Calculated properties

Calculations on BaHfLa2O6 [R3, no. 146] with r2SCAN meta-GGA yield a mean electronic relative permittivity of 4.053, a long-wavelength refractive index (mean over directions) of 2.013 and a birefringence (extraordinary less ordinary index) of -0.064.

With r²SCAN+D3(BJ)-ATM, we obtain for AlO4V [P2/c, no. 13] a mean electronic relative permittivity of 6.269 and a long-wavelength refractive index (mean over directions) of 2.504.

Calculations on H3KNa2 [Immm, no. 71] with r²SCAN+D4 yield a mean electronic relative permittivity of 2.728 and a long-wavelength refractive index (mean over directions) of 1.652.

With DFT (PBEsol), we obtain for ordered PbSe0.8Te0.2 [R3m, no. 160] (remark: doubtful) a mean electronic relative permittivity of 8.516 and a long-wavelength refractive index (mean over directions) of 2.918.

With DFT-LDA, we obtain for tetragonal SrHfO3 [I4/mcm] a mean electronic relative permittivity of 4.387, a long-wavelength refractive index (mean over directions) of 2.094 and a birefringence (extraordinary less ordinary index) of 0.031.

With DFT (PBEsol), we obtain for ordered Al0.5In0.5N [P-4m2, no. 115] (remark: doubtful) a mean electronic relative permittivity of 6.338 and a long-wavelength refractive index (mean over directions) of 2.518.

Calculations on AsK2O8PSr2 [Amm2, no. 38] with r²SCAN+D3(BJ) yield a mean electronic relative permittivity of 2.653 and a long-wavelength refractive index (mean over directions) of 1.629.

With DFT (PBEsol), we obtain for ZnIn2SSe3 [P1] (remark: doubtful) a mean electronic relative permittivity of 7.796 and a long-wavelength refractive index (mean over directions) of 2.792.

Calculations on CaGaO5Ta [C2/c, no. 15] with DFT (PBEsol) yield a mean electronic relative permittivity of 4.238 and a long-wavelength refractive index (mean over directions) of 2.059.

Calculations on I3In2Na [Immm, no. 71] (under biaxial strain of -4.5% in the (010) plane, other dimensions fixed) with r2SCAN meta-GGA yield a mean electronic relative permittivity of 6.137 and a long-wavelength refractive index (mean over directions) of 2.477.

Calculations on ordered Mg0.4Cd0.6O [Imm2, no. 44] with r²SCAN+D3(BJ)-ATM (remark: doubtful) yield a mean electronic relative permittivity of 4.345 and a long-wavelength refractive index (mean over directions) of 2.084.

Calculations on SrTiO3 [R3c] with SG4 yield a mean electronic relative permittivity of 6.165, a long-wavelength refractive index (mean over directions) of 2.483 and a birefringence (extraordinary less ordinary index) of -0.033. Experimentally, SrTiO3 (Pm-3m) has an electronic permittivity of 5.8 (powder, infrared reflectivity fit). Experimentally, SrTiO3 (cubic, Pm-3m) has a refractive index of 2.41 (298 K). Experimentally, SrTiO3 (phase not stated) has a size of the birefringence of 0.001 (single crystal, 99% 18O-substituted, ferroelectric, approximate low-temperature maximum, zero field, rotating analyzer).

Calculations on Ga2AlBP4 [Amm2] with r2SCAN meta-GGA (remark: doubtful) yield a mean electronic relative permittivity of 9.278 and a long-wavelength refractive index (mean over directions) of 3.046.

With GAM, we obtain for HgNaS4Sb [I-4, no. 82] a mean electronic relative permittivity of 4.647, a long-wavelength refractive index (mean over directions) of 2.156 and a birefringence (extraordinary less ordinary index) of 0.015.

With r2SCAN meta-GGA, we obtain for KLiTa2O6 [Fm-3m] a mean electronic relative permittivity of 4.799, a long-wavelength refractive index (mean over directions) of 2.191 and a birefringence (extraordinary less ordinary index) of 0.000.

Calculations on Lu4O14ScTa2Y [C2/m, no. 12] with DFT (PBEsol) yield a mean electronic relative permittivity of 4.901 and a long-wavelength refractive index (mean over directions) of 2.214.

With HLE16, we obtain for AsBaCs [P4/nmm, no. 129] a mean electronic relative permittivity of 4.832 and a long-wavelength refractive index (mean over directions) of 2.198.

Calculations on AsBaCs2SbSr [Pmm2, no. 25] with DFT (PBEsol) (remark: doubtful) yield a mean electronic relative permittivity of 6.717 and a long-wavelength refractive index (mean over directions) of 2.592.

With r²SCAN+D3(BJ)-ATM, we obtain for ClCsI2 [R-3m, no. 166] a mean electronic relative permittivity of 4.461 and a long-wavelength refractive index (mean over directions) of 2.112.

With r²SCAN+D4, we obtain for Ba2CaCdC4O12 [Pm] a mean electronic relative permittivity of 2.835 and a long-wavelength refractive index (mean over directions) of 1.684.

Calculations on Be4OS3 [Cm, no. 8] with DFT (PBEsol) yield a mean electronic relative permittivity of 5.218 and a long-wavelength refractive index (mean over directions) of 2.284.

With r2SCAN meta-GGA, we obtain for CsHgRbTe [I-4m2, no. 119] a mean electronic relative permittivity of 5.467, a long-wavelength refractive index (mean over directions) of 2.338 and a birefringence (extraordinary less ordinary index) of 0.000.

With r²SCAN+D3(BJ)-ATM, we obtain for ClInLa2S4 [C2/m, no. 12] a mean electronic relative permittivity of 6.825 and a long-wavelength refractive index (mean over directions) of 2.613.

With r²SCAN+D3(BJ)-ATM, we obtain for MgAl2S4 [P-42m] a mean electronic relative permittivity of 4.225, a long-wavelength refractive index (mean over directions) of 2.056 and a birefringence (extraordinary less ordinary index) of -0.068.